Computed values

When Rb2 Te3 (Pnma) is measured, the volume is 40.83 Å³/atom (diffraction). r2SCAN+rVV10 gives Rb2 Te3 (Immm, orthorhombic) a volume per atom of 39.0 Å^3/atom.

r2SCAN shifted to the HSE06 gap + SOC predicts that Na2Li2SrBi2 (R-3m) has a n(E ⊥ c) at 589 nm of 4.11 and a n_c(589 nm) of 3.97.

r2SCAN+rVV10 shifted to the HSE06 gap predicts that Ga2 S2 Se1 (I4₁md, tetragonal) has a direct optical absorption onset E_onset at 1 μm⁻¹ of 3.55 eV, a theoretical absorption edge offset above E_g of 0.04 eV, a direct optical absorption onset E_onset at 10 μm⁻¹ of 4.09 eV, an optical absorption coefficient for vertical transitions at a wavelength of 589 nm of 0.00 per μm and an ideal solar conversion efficiency of a 0.5 micron thick PV cell without phonon-assisted absorption of 1.0 %.

DFT-r2SCAN gives Cu1 In3 Zr2 (Cm, monoclinic) a L* (CIELAB colour) of 73, an a* of 2, a b* coordinate in CIELAB colour space of -1 and a CIE 1976 a,b chroma of 2.

DFT-r2SCAN gives CmAg₅ (F4̄3m, cubic) a N_6d(E_F) of curium in states/(eV·Cm atom) of 1.18, a N_5f(E_F) of curium in states/(eV·Cm atom) of 0.17 and an Ag 4d projected DOS at the Fermi level (states/eV per Ag atom) of 0.059.

r2SCAN+rVV10 shifted to the HSE06 gap gives (N₂H₅)₂(C₆O₄Cl₂) (P2₁/c, monoclinic) a refractive index n (λ → ∞) of 1.88, an ion-clamped dielectric constant of 3.54, a real refractive index (589 nm) of 1.99, a long-wavelength refractive-index anisotropy of 0.441, a birefringence at a wavelength of 589 nm of 0.635 and a direct optical absorption onset E_onset at 1 μm⁻¹ of 2.51 eV.

r2SCAN + SOC gives H6 K2 Zr1 (Ama2, orthorhombic) a valence-band spin splitting of 0.00 meV, a conduction band spin-splitting energy of 3 meV and a coefficient α of the linear-in-k spin splitting in the conduction band of 0.09 eV Å.

r2SCAN+rVV10 predicts that Br1 Cs2 I5 Tc1 (I4mm, tetragonal) has an enthalpy of formation of -1.06 eV/atom.

r2SCAN+rVV10 gives KPbAcCl6 (P42nm) a 3p-projected electron count per K site in the occupied bands of 6.0, a centroid of the occupied K 3p PDOS (E_VBM = 0) of -11.19 eV, a 6s-projected electron count per Pb site in the occupied bands of 2.0, a centroid of the occupied Pb 6s PDOS (E_VBM = 0) of -5.47 eV, a 6p-projected electron count per Pb site in the occupied bands of 1.2 and a 6d-projected electron count per Ac site in the occupied bands of 1.5.

DFT-r2SCAN gives Ca2MnH6 (Fm-3m) a Mn quadrupolar coupling constant C_Q (absolute value) of 92.1 MHz, a Mn NQR frequency ν_NQR (highest line) of 27.6 MHz, a main component V_zz of the EFG tensor at H of 0.72 ×10²¹ V/m², an EFG asymmetry parameter η at the H site of 0.00, a H quadrupolar coupling constant C_Q (absolute value) of 0.050 MHz and a H NQR frequency ν_NQR (highest line) of 0.037 MHz.

DFT-r2SCAN predicts that Hf1 K3 S8 Sc3 (R3̄m, rhombohedral) has an energy spacing of the two uppermost valence bands of 0.00 eV.

r2SCAN+rVV10 gives Mg1 Sb4 Y2 (P4̄m2, tetragonal) a Re(ε) at 633 nm of 7.8 and an optical dielectric constant (imaginary part, 633 nm) of 12.

DFT-r2SCAN predicts that Au1 Ba1 Sr1 Zn1 (Amm2, orthorhombic) has a density of electronic states at ε_F of 0.71 per eV per atom.

r2SCAN+rVV10 gives Nb2 Ni1 S5 (Cmcm, orthorhombic) a Ni 3d projected DOS at the Fermi level (states/eV per Ni atom) of 0.20, a Nb 4d projected DOS at the Fermi level (states/eV per Nb atom) of 0.28 and a S 3p projected DOS at the Fermi level (states/eV per S atom) of 0.066.

DFT-r2SCAN gives Ca3PtN (Pnma) an unscreened free-carrier plasma energy ħω_p of 2.88 eV, a lowest principal unscreened plasma frequency of 2.82 eV, a lowest plasmon energy ħω_pl of 10.54 eV, a solar absorptivity of the opaque material of 63 %, a T_lum (film thickness 10 nm) of 59 % and a width of the hyperbolic region of 0.00 eV.

DFT-r2SCAN predicts that Ti2MnGe2 (P4/mbm) has an imaginary part of the interband dielectric function at 0.5 eV of 42, an imaginary part of the interband dielectric function at 0.75 eV of 32, an imaginary part of the interband dielectric function at 1 eV of 32, an imaginary part of the interband dielectric function at 1.25 eV of 31, an imaginary part of the interband dielectric function at 1.5 eV of 24 and an imaginary part of the interband dielectric function at 2 eV of 18.